- monoclinic CsRbCu4V2S8 [Pm]: DFT-PBEsol polycrystalline shear modulus in the Voigt-Reuss-Hill approximation 11.83 GPa, Hill Young's modulus E_H 30.59 GPa, highest zone-center phonon frequency of the computed cell 484.4 1/cm, mixing enthalpy with respect to Ama2 RbCu2VS4 and Ama2 CsCu2VS4 0.929 meV/atom, Hill-averaged Poisson ratio 0.292, polycrystalline longitudinal sound velocity 3.254 km s⁻¹
- Sn2GeSi5 [P3m1]: DFT-HSE06 polycrystalline shear modulus in the Voigt-Reuss-Hill approximation 51.33 GPa, Hill Young's modulus E_H 125.5 GPa, C11 149.4 GPa, C12 40.96 GPa, C13 29.89 GPa, C33 179.1 GPa
- tetragonal cadmium silver titanium sulfide CdAg2TiS4 [I-4]: MACE-MPA-0 (machine-learned potential) polycrystalline shear modulus in the Voigt-Reuss-Hill approximation 13.29 GPa, Hill Young's modulus E_H 36.39 GPa, C11 55.60 GPa, C12 40.05 GPa, C13 42.37 GPa, C33 57.53 GPa
- V4GaSiC2 [P-6m2]: PET-OMat-S (machine-learned potential) polycrystalline shear modulus in the Voigt-Reuss-Hill approximation 125.5 GPa, Hill Young's modulus E_H 305.1 GPa, C11 319.6 GPa, C12 87.84 GPa, C13 119.5 GPa, C33 315.2 GPa
- rhombohedral iridium boride IrB4 [R-3m]: MACE-MPA-0 (machine-learned potential) (remark: doubtful: it relaxed to a cell whose proportions differ from the given one's by over 8%) polycrystalline shear modulus in the Voigt-Reuss-Hill approximation 135.0 GPa, Hill Young's modulus E_H 353.0 GPa, C11 411.0 GPa, C12 159.2 GPa, C13 252.4 GPa, C33 785.2 GPa
- hexagonal Sc5C3N [P6_3mc]: PET-MAD-S 1.6 (machine-learned potential) polycrystalline shear modulus in the Voigt-Reuss-Hill approximation 54.10 GPa, Hill Young's modulus E_H 140.7 GPa, C11 173.5 GPa, C12 100.0 GPa, C13 78.96 GPa, C33 191.7 GPa
- monoclinic SnSiGe4N8 [Pm]: DFT-HSE06 polycrystalline shear modulus in the Voigt-Reuss-Hill approximation 78.58 GPa, Hill Young's modulus E_H 203.7 GPa, highest zone-center phonon frequency of the computed cell 983.3 1/cm, mixing enthalpy with respect to Pm SnSi5N8 and Pm SnGe5N8 21.38 meV/atom, Hill-averaged Poisson ratio 0.296, Vickers hardness (empirical model) 11.87 GPa
- BaNi2Si [R-3m]: MACE-MPA-0 (machine-learned potential) polycrystalline shear modulus in the Voigt-Reuss-Hill approximation 29.63 GPa, Hill Young's modulus E_H 77.91 GPa, C11 154.5 GPa, C12 61.73 GPa, C13 23.70 GPa, C33 118.6 GPa
- orthorhombic Ba4SeSH4 [Cmmm]: PET-OMat-S+D3(BJ) (machine-learned potential) polycrystalline shear modulus in the Voigt-Reuss-Hill approximation 15.52 GPa, Hill Young's modulus E_H 40.66 GPa, highest zone-center phonon frequency of the computed cell 904.1 1/cm, mixing enthalpy with respect to I4/mmm Ba2SeH2 and I4/mmm Ba2SH2 3.622 meV/atom, Hill-averaged Poisson ratio 0.310, polycrystalline longitudinal sound velocity 3.442 km s⁻¹
- orthorhombic Cd3Hg3Se2Te4 [C222]: PET-MAD-S 1.6+D3(BJ) (machine-learned potential) polycrystalline shear modulus in the Voigt-Reuss-Hill approximation 12.60 GPa, Hill Young's modulus E_H 34.45 GPa, highest zone-center phonon frequency of the computed cell 172.5 1/cm, mixing enthalpy with respect to I-4m2 Hg3SeTe2 and I-4m2 Cd3SeTe2 0.668 meV/atom, Hill-averaged Poisson ratio 0.367, polycrystalline longitudinal sound velocity 2.970 km s⁻¹
- triclinic Cu2TeI3Br3 [P1]: HSE06+D3(BJ) polycrystalline shear modulus in the Voigt-Reuss-Hill approximation 9.94 GPa, Hill Young's modulus E_H 25.64 GPa, Hill-averaged Poisson ratio 0.290
- orthorhombic lanthanum indium selenide LaInSe2 [Amm2]: PET-OMAD-S (machine-learned potential) polycrystalline shear modulus in the Voigt-Reuss-Hill approximation 25.10 GPa, Hill Young's modulus E_H 65.04 GPa, Hill-averaged Poisson ratio 0.295, polycrystalline longitudinal sound velocity 3.614 km s⁻¹, aggregate shear-wave velocity V_S 1.947 km s⁻¹, θ_D^el 219.0 K
- Ca2Mn2Rh2AsP3 [C2]: PET-OMat-S (machine-learned potential) polycrystalline shear modulus in the Voigt-Reuss-Hill approximation 58.54 GPa, Hill Young's modulus E_H 140.1 GPa, highest zone-center phonon frequency of the computed cell 396.5 1/cm, mixing enthalpy with respect to I-4m2 CaMnRhP2 and I-4m2 CaMnRhAs2 3.925 meV/atom, Hill-averaged Poisson ratio 0.197, polycrystalline longitudinal sound velocity 5.175 km s⁻¹
- trigonal TiAs2O6Br2 [P-3]: r2SCAN+D3(BJ) polycrystalline shear modulus in the Voigt-Reuss-Hill approximation 34.73 GPa, Hill Young's modulus E_H 86.73 GPa, C11 135.1 GPa, C12 39.84 GPa, C13 40.48 GPa, C33 55.72 GPa
- trigonal Cd6S2SeTe3 [P3m1]: DFT-PBEsol polycrystalline shear modulus in the Voigt-Reuss-Hill approximation 14.43 GPa, Hill Young's modulus E_H 39.28 GPa, C11 70.00 GPa, C12 37.14 GPa, C13 33.21 GPa, C33 77.43 GPa
- tetragonal scandium indium yttrium nitride Sc2InYN4 [P4mm]: DFT-PBEsol polycrystalline shear modulus in the Voigt-Reuss-Hill approximation 119.3 GPa, Hill Young's modulus E_H 293.7 GPa, C11 368.1 GPa, C12 78.61 GPa, C13 118.2 GPa
- cubic LiTaOsPb intermetallic [F-43m]: PET-OMat-S (machine-learned potential) polycrystalline shear modulus in the Voigt-Reuss-Hill approximation 64.91 GPa, Hill Young's modulus E_H 171.8 GPa, C11 224.4 GPa, C12 131.3 GPa, C44 81.07 GPa, Hill-averaged Poisson ratio 0.324
- triclinic lanthanum yttrium scandium oxide La5YSc2O12 [P1]: DFT-PBEsol polycrystalline shear modulus in the Voigt-Reuss-Hill approximation 47.13 GPa, Hill Young's modulus E_H 126.5 GPa, highest zone-center phonon frequency of the computed cell 570.9 1/cm, mixing enthalpy with respect to R-3 Y3ScO6 and R-3 La3ScO6 6.714 meV/atom, Hill-averaged Poisson ratio 0.342, polycrystalline longitudinal sound velocity 5.917 km s⁻¹
- monoclinic YTlTeS [C2/m]: PET-OMAD-S (machine-learned potential) polycrystalline shear modulus in the Voigt-Reuss-Hill approximation 22.68 GPa, Hill Young's modulus E_H 57.09 GPa, highest zone-center phonon frequency of the computed cell 247.4 1/cm, mixing enthalpy with respect to R-3m YTlTe2 and R-3m YTlS2 7.359 meV/atom, Hill-averaged Poisson ratio 0.259, polycrystalline longitudinal sound velocity 3.248 km s⁻¹
- MnHfF6 [P-1]: PET-OMat-S (machine-learned potential) polycrystalline shear modulus in the Voigt-Reuss-Hill approximation 26.29 GPa, Hill Young's modulus E_H 69.03 GPa, highest zone-center phonon frequency of the computed cell 636.9 1/cm, Hill-averaged Poisson ratio 0.313, polycrystalline longitudinal sound velocity 4.876 km s⁻¹, aggregate shear-wave velocity V_S 2.545 km s⁻¹
- orthorhombic rubidium indium selenide RbInSe [Cmcm]: DFT-r2SCAN polycrystalline shear modulus in the Voigt-Reuss-Hill approximation 10.97 GPa, Hill Young's modulus E_H 28.66 GPa, Hill-averaged Poisson ratio 0.307, polycrystalline longitudinal sound velocity 2.938 km s⁻¹, aggregate shear-wave velocity V_S 1.551 km s⁻¹, θ_D^el 159.5 K
- orthorhombic Sc4As3S [Cmmm]: PET-MAD-S 1.6 (machine-learned potential) polycrystalline shear modulus in the Voigt-Reuss-Hill approximation 58.87 GPa, Hill Young's modulus E_H 143.6 GPa, Hill-averaged Poisson ratio 0.219, polycrystalline longitudinal sound velocity 5.991 km s⁻¹, aggregate shear-wave velocity V_S 3.592 km s⁻¹, θ_D^el 436.9 K
- ZrTi7C2N2 [Imm2]: PET-MAD-S 1.6 (machine-learned potential) polycrystalline shear modulus in the Voigt-Reuss-Hill approximation 87.29 GPa, Hill Young's modulus E_H 226.8 GPa, highest zone-center phonon frequency of the computed cell 653.1 1/cm, mixing enthalpy with respect to Cmmm Zr4CN and Cmmm Ti4CN 24.51 meV/atom, Hill-averaged Poisson ratio 0.299, polycrystalline longitudinal sound velocity 7.782 km s⁻¹
- rhombohedral PtAl4 intermetallic [R-3m]: EAM (force field) (remark: doubtful: it relaxed to a cell whose proportions differ from the given one's by over 8%) polycrystalline shear modulus in the Voigt-Reuss-Hill approximation 38.34 GPa, Hill Young's modulus E_H 102.1 GPa, C11 184.7 GPa, C12 94.10 GPa, C13 70.71 GPa, C33 110.9 GPa
- monoclinic SrOBr [C2/m]: MACE-MPA-0+D3(BJ) (machine-learned potential) polycrystalline shear modulus in the Voigt-Reuss-Hill approximation 11.87 GPa, Hill Young's modulus E_H 29.95 GPa, Hill-averaged Poisson ratio 0.262
- hexagonal lanthanum gallium germanide LaGaGe [P6/mmm]: MACE-MPA-0 (machine-learned potential) polycrystalline shear modulus in the Voigt-Reuss-Hill approximation 39.45 GPa, Hill Young's modulus E_H 98.84 GPa, C11 121.3 GPa, C12 58.00 GPa, C13 35.41 GPa, C33 105.3 GPa
- tetragonal MgYSn2 intermetallic [P4/mmm]: DFT-HSE06 polycrystalline shear modulus in the Voigt-Reuss-Hill approximation 23.58 GPa, Hill Young's modulus E_H 62.50 GPa, C11 75.66 GPa, C12 52.23 GPa, C13 42.73 GPa, C33 114.5 GPa
- MgCu2GeTe4 [I-42m]: DFT-PBEsol polycrystalline shear modulus in the Voigt-Reuss-Hill approximation 19.51 GPa, Hill Young's modulus E_H 51.98 GPa, C11 68.73 GPa, C12 44.82 GPa, C13 42.80 GPa, C33 66.06 GPa
- rhombohedral SrCO3 [R3m]: MACE-MPA-0 (machine-learned potential) polycrystalline shear modulus in the Voigt-Reuss-Hill approximation 26.03 GPa, Hill Young's modulus E_H 66.97 GPa, C11 130.7 GPa, C12 50.73 GPa, C13 29.68 GPa, C33 50.72 GPa; vs measured: SrCO3 (Pnma): shear modulus 31 GPa (Brillouin scattering)
- InGaSc4N6 [Cm]: PET-OMat-S (machine-learned potential) polycrystalline shear modulus in the Voigt-Reuss-Hill approximation 58.47 GPa, Hill Young's modulus E_H 153.6 GPa, Hill-averaged Poisson ratio 0.314, polycrystalline longitudinal sound velocity 6.870 km s⁻¹, aggregate shear-wave velocity V_S 3.581 km s⁻¹, θ_D^el 499.6 K
- monoclinic YK2BiSeS3 [Pm]: PET-OMAD-S (machine-learned potential) polycrystalline shear modulus in the Voigt-Reuss-Hill approximation 25.01 GPa, Hill Young's modulus E_H 62.19 GPa, Hill-averaged Poisson ratio 0.243, polycrystalline longitudinal sound velocity 4.137 km s⁻¹, aggregate shear-wave velocity V_S 2.410 km s⁻¹, θ_D^el 266.7 K
- TiIrGe [F-43m]: PET-MAD-S 1.6 (machine-learned potential) polycrystalline shear modulus in the Voigt-Reuss-Hill approximation 43.23 GPa, Hill Young's modulus E_H 118.3 GPa, C11 200.4 GPa, C12 125.2 GPa, C44 47.45 GPa, Hill-averaged Poisson ratio 0.369